First-principles data

formula, symmetry, system, functional, remark, result, measured
delta′-Ti2N, I41/amd, +1.5% biaxial strain in the (001) plane, AM05, -, volume per atom 12.6 Å³/atom, unstrained Ti2N (I41/amd): volume = 12.58 Å³/atom (diffraction)
tetragonal BiLaNaI, P4/mmm, -, PET-OMat-S (machine-learned potential), -, volume per atom 36.4 Å³/atom, -
Fe, Fm-3m, -, DFT (PBEsol), -, mean density of states in a window of roughly ±0.2 eV centred on EF 1.637 states/eV per atom; average Fermi velocity 3.694 10⁵ m/s; G_Hill 192.1 GPa; modulus of elasticity (Hill average) 479.3 GPa; elastic stiffness constant C11 473.9 GPa; elastic stiffness constant C12 238.2 GPa, "Fe (Im-3m): shear modulus = 81.6 GPa (293 K, soft), Young's modulus = 211.4 GPa (293 K, soft)"
tetragonal W2CaBaO8, I-4, at p = 10 GPa, SCAN, -, mh* (harmonic average over directions) 1.764 m_e, -
tetragonal HfO2, -, under biaxial strain of -0.5% in the (001) plane, DFT (PBEsol), doubtful, mh* (harmonic average over directions) 1.226 m_e, -
trigonal GaInScN3, P3m1, under biaxial strain of -1.6% in the (10-10) plane, DFT (PBEsol), doubtful, mh* (harmonic average over directions) 0.675 m_e, -
trigonal In4Se3S, P3m1, -, r²SCAN+D3(BJ), -, G_Hill 16.25 GPa; modulus of elasticity (Hill average) 41.05 GPa; elastic stiffness constant C11 74.33 GPa; elastic stiffness constant C12 25.69 GPa; elastic stiffness constant C13 12.51 GPa, -
Ga2AlAs3, Imm2, -1.5% biaxial strain in the (001) plane, HSE06@PBE, -, calculated energy gap 1.78 eV, -
Heusler SnFe2V, -, -, r2SCAN meta-GGA, not the ground state; doubtful, bulk elastic modulus 134 GPa, -
tetragonal NbNa3O8, I-42m, -, r²SCAN+D3(BJ), -, mean high-frequency relative permittivity 2.754; long-wavelength index of refraction (isotropic average) 1.660; birefringence (ne − no) 0.050, -
hexagonal WNbSe2Te2, P-6m2, -, DFT (PBE), doubtful: it includes the strain energy of another functional's geometry, enthalpy of formation -0.43 eV/atom, -
fluorite-type NiSi2, -, -, DFT (PBE), -, mean density of states in a window of roughly ±0.2 eV centred on EF 0.298 states/eV per atom; average Fermi velocity 6.909 10⁵ m/s, -
tetragonal PtCoRu2Si8, P4mm, -, RPBE, -, calculated energy gap 0.00 eV, -
orthorhombic Si3Ge2Sn, Imm2, under biaxial strain of -1.2% in the (001) plane, DFT (PBEsol), -, ΔE vs. the undeformed cell 2.839 meV per atom; half-trace of the in-plane stress tensor (compression negative) -1.629 GPa, -
Sb2GaP2As, P3m1, -, DFT (PBE), -, mass density 4.070 g/cc; average nearest-neighbor distance ⟨dNN⟩ 2.536 Å; unit-cell edge length a 3.864 Å; c 14.21 Å; mean Sb-site bond distance (CN = 4) 2.937 Å, -
monoclinic InSe, C2/m, -, PET-OMAD-S+D3(BJ) (machine-learned potential), -, volume per atom 23.8 Å³/atom, -
In2MoO6, P42/mnm, on the lattice of Ga2MoO6, DFT (PBE), -, average nearest-neighbor distance ⟨dNN⟩ 1.895 Å; mean In-site bond distance (CN = 6) 2.045 Å, -
rhombohedral GaIn2Sc2N5, R3m, uniaxially strained by +2% along [0001], DFT (PBEsol), -, electron effective mass m* 0.35 m_e, -
orthorhombic Al4Cr2O9, Pbam, -, r2SCAN meta-GGA, -, largest local spin magnetic moment μ_spin 2.970 μ_B, -
monoclinic Al4P2AsSb, Cm, -, DFT (PBEsol), without LO-TO splitting, top zone-centre optical mode 426 cm⁻¹, -
Ca2YTaF12, C222, -, BLYP, -, "calculated direct gap Eg,dir 4.559 eV", -
β-Fe2PO5, -, uniaxially strained by -1% along [110], DFT (PBEsol), -, volume per atom 11.1 Å³/atom, "unstrained Fe2PO5 (I41/amd): volume = 11.13 Å³/atom (17 K, diffraction)"
orthorhombic TaBiPb2O6, Pmm2, at p = 1.5 GPa, rev-vdW-DF2, -, volume per atom 16.5 Å³/atom, -
monoclinic Ga5InP2As4, Pm, -, DFT (PBEsol), -, electron effective mass m* 0.04 m_e, -